Calculated properties

vdW-DF3-opt2 gives CdI2-type silicon(IV) sulfide (+1% uniaxial strain along [11-20]) a volume of 18 Å3/atom. In the lab, unstrained SiS2 (I-42d) shows a volume of 21.34 Å³/atom (diffraction).